## ordered Sn₀.₁₂₅Ge₀.₁₂₅Si₀.₇₅ (R3m), neutral Sn-site vacancy, 32-atom host supercell
AM05 results
calculated energy gap between occupied and unoccupied states: 0.000 eV

## Cs₂S₃ (100) (Cmc2₁), slab thickness = 11.4 Å
LDA results
electron affinity: 3.0 eV

## altaite (PbTe), (001) facet, slab thickness = 6.4 Å
PBEsol results
γ_surf: 0.2 J m⁻²

## ordered Si₀.₅Ge₂.₅N₄ (Pm), substitutional Sb impurity at the Ge site (site 2 of 5), dopant: Sb, 20%
r2SCAN results
net μ_spin per cell: 1 μB
largest single-site spin moment (m_max): 0.328 μB

## ordered Hf₀.₅Zr₀.₅Se₂ (112̄0) (R3̄m), slab thickness = 7.4 Å
PBEsol results
remark: doubtful
density of states within about 0.2 eV of the Fermi energy: 0.261 states/eV per atom

## NaLiTa2O6 (R3), neutral Ta-on-Li antisite, 40-atom cell
PBE results
remark: doubtful: the moment doesn't fit the electron count, so bands are partly filled on this k-mesh
net μ_spin per cell: 0.738 μB
largest single-site spin moment (m_max): 0.073 μB

## rock salt NaH (001), slab thickness = 12.0 Å
PBEsol results
ionization potential (IP): 4.1 eV

## ZnGaInO₄ (R3m), substitutional Sn impurity at the Ga site, 1 of 4 replaced
PET-OMat-S (machine-learned potential) results
substitutional energy: 1.7 eV

## AlLiO₂ (001) (P4₁2₁2), slab thickness = 6.3 Å
PBE results
electron affinity: 2.5 eV

## BN (Fmm2), sheet, N = 3 layers
LDA results
calculated band-gap energy: 3.6 eV
observed: BN (hexagonal, P63/mmc): band gap = 5.9 eV (monolayer, 298 K, approximate value)

## CsNC (010) (Amm2), slab thickness = 11.5 Å
HSE06 results
calculated band-gap energy: 6.0 eV

## zircon-type ThGeO₄
PBEsol results
bulk modulus B_0: 166 GPa
observed: bulk modulus = 184 GPa (zircon, 300 K, high-pressure powder x-ray diffraction)

## baddeleyite TiO₂
r2SCAN results
formation energy from the elements: -3.3 eV atom⁻¹
observed: TiO2 (rutile, P42/mnm): formation enthalpy = -944.75 kJ/mol (298 K)

## HfZr2CN2 (P3m1), Pb substituting for Zr (next to 6 N), 1 in 8
PBEsol results
substitutional energy: 6.7 eV

## ordered Ga₀.₂₅Al₀.₇₅N (112̄0) (P3m1), slab thickness = 4.7 Å
PBEsol results
ionization potential (IP): 5.5 eV

## HfTaSe4, sheet
PBE results
density of states within about 0.4 eV of the Fermi energy: 0.372 states/eV per atom

## SnP (I4mm), (100) surface, 9.5 Å film
PBEsol results
γ_surf: 0.8 J m⁻²

## Fe3Pd (Cmmm), (010) surface, 6.3 Å film
MEAM (force field) results
γ_surf: 1.7 J m⁻²

## alpha-quartz SiO₂
r2SCAN results
volume: 13 Å³ per atom
observed: volume = 12.56 Å³/atom (diffraction)

## antiferrodistortive TiSrO₃
rigid-ion Morse (force field) results
remark: doubtful
volume: 12 Å³ per atom
observed: volume = 11.84 Å³/atom (diffraction)

## ordered TiSi₀.₅Ge₀.₅ (100) (C2/m), slab thickness = 8.7 Å
r2SCAN results
density of states within about 0.2 eV of the Fermi energy: 0.631 states/eV per atom

## MgCd4Se5 (R3m)
PBE results
hole effective mass (harmonic mean over directions): 0.228 m_0
Voigt–Reuss–Hill shear modulus: 15.19 GPa
VRH-averaged elastic modulus E: 40.97 GPa
elastic stiffness constant C11: 69.99 GPa
elastic stiffness constant C12: 35.01 GPa

## ordered W₀.₅Mo₀.₅Se₁.₅Te₀.₂₅S₀.₂₅, sheet
r²SCAN+rVV10 results
remark: doubtful
ionization potential (IP): 5.4 eV

## NiSi, (001) film, ~11 Å thick, outermost Si replaced by Al
LDA results
density of states within about 0.2 eV of the Fermi energy: 0.283 states/eV per atom

## CrMgO₄ (110) (I4₁/amd), slab thickness = 9.4 Å
LAK results
remark: doubtful
electron affinity: 5.9 eV

## chalcopyrite InGaP2 (I-42d), (110) surface, 6.0 Å film
PET-OMat-S (machine-learned potential) results
γ_surf: 0.7 J m⁻²

## ordered In₀.₅Ga₀.₅Te₀.₂₅S₀.₇₅ (R3m)
r²SCAN+rVV10+SOC results
remark: doubtful: it includes the strain energy of another functional's geometry
formation energy from the elements: -0.6 eV atom⁻¹

## thortveitite-type Mg₂As₂O₇ (110), slab thickness = 5.1 Å
r2SCAN results
remark: doubtful: the cells may differ in a second way, such as a distortion that only some of them made, so their differences needn't come from the stated change
γ_surf: 0.7 J m⁻²

## ordered CdGe₀.₅Si₀.₅O₃ (R3), substitutional Ga impurity at the Si site, 1 of 4 replaced
PET-OMat-S (machine-learned potential) results
substitutional energy: 3.3 eV

## ordered AlP₀.₂₅As₀.₇₅ (010) (Cm), slab thickness = 6.0 Å
HSE06@PBE results
electron affinity: 4.8 eV

## Pt2S2SeTe (Pm)
optB88-vdW results
remark: doubtful: the k-mesh, or the interpolation on it, may be too coarse
density of states within about 0.4 eV of the Fermi energy: 0.267 states/eV per atom

## ZnLi, (111) film, ~14 Å thick, outermost Zn replaced by Ga
LDA (VWN) results
density of states within about 0.2 eV of the Fermi energy: 0.314 states/eV per atom